crystal  symmetry  system  theory  mean atomic volume [Å3/atom]  expt.
TiAuCu2  P4/mmm  -1% biaxial strain in the (001) plane  DFT-PBEsol  14.0  -
AuGa  P3m1  -  DFT-PBE  18.5  AuGa (Pnma): volume = 17.14 Å³/atom (diffraction)
IInTe  P2₁/c  -  PBE+D3(BJ)  35.0  volume = 38.96 Å³/atom (diffraction)
ordered In₀.₂₅Sc₀.₇₅N  Pmm2  -  PET-OMAD-S (machine-learned potential)  13.5  -